Computed values

protactinium iridium boride PaIr₃B₂ (space group No. 191) by DFT-r2SCAN -> ΔHf -0.2 eV per atom
GaGeF₇ (space group No. 14), no spin by r2SCAN+U+rVV10 -> volume per atom 11 A^3/atom
magnesium iron indium nitride Mg₃FeInN₄ (space group No. 2) by DFT-r2SCAN -> ΔHf -0.5 eV per atom
scandium selenide Sc₃Se₅ (space group No. 2) by r2SCAN+rVV10 -> ΔHf -1.8 eV per atom
GaSn3Sb (space group C2/m) by r2SCAN+rVV10 -> ΔHf 0.0 eV per atom
nickel scandium rhodium oxide NiScRhO₅ (space group No. 55) by r2SCAN+U -> largest atomic magnetic moment 1.40 μ_B, spontaneous magnetization 0.00 T, abs((N_↑ − N_↓)/(N_↑ + N_↓)) at EF 100 %
Mn3Si (space group Pm-3n), double counting: fixed, bands: pbesol, kelvin: 600 by PBEsol+DMFT at 600 K with a fixed double counting, paramagnetic -> paramagnetic DMFT band gap 0.0 eV, long-lived local magnetic moment (DMFT) 2.01 μ_B, largest instantaneous local magnetic moment along one axis from DMFT 2.73 μ_B; vs expt.: Mn3Si (Fm-3m): band gap 0 eV (a metal, no gap)
zinc cobalt sulfide ZnCoS₂ (space group No. 122) by r2SCAN+rVV10 -> ΔHf -0.7 eV per atom
Zr3C (space group Fddd) by DFT-r2SCAN -> crystallographic density Dx 6.10 g/cm3, formation energy ΔEcp relative to the most competing phases 112 meV/atom, crystal binding energy relative to isolated atoms 6.62 eV per atom, N(EF) 0.52 per eV per atom
V₂AlFeNi₂O₈ (space group No. 12) by r2SCAN+U -> bulk modulus K 203 GPa
Hf₃BC₂ (space group No. 63) by DFT-r2SCAN -> bulk modulus K 224 GPa
iron scandium gallium oxide Fe₃Sc₂GaO₉ (space group No. 165) by r2SCAN+U -> magnetisation μ₀M with spins free to rotate 0.00 T, net magnetic moment per magnetic atom with unconstrained spin directions 0.00 μ_B
gallium tin oxide GaSnO₂ (space group No. 166), (011̄8)-oriented surface by DFT-r2SCAN -> work function 3.7 eV
hafnium molybdenum oxide HfMoO₄ (space group No. 7) by r2SCAN+U -> volume per atom 11 A^3/atom
zirconium gallium silicide ZrGaSi₂ (space group No. 139) by DFT-r2SCAN -> volume per atom 17 A^3/atom
intermetallic MgCu₂Ag (space group No. 143) by DFT-r2SCAN -> ΔHf -0.1 eV per atom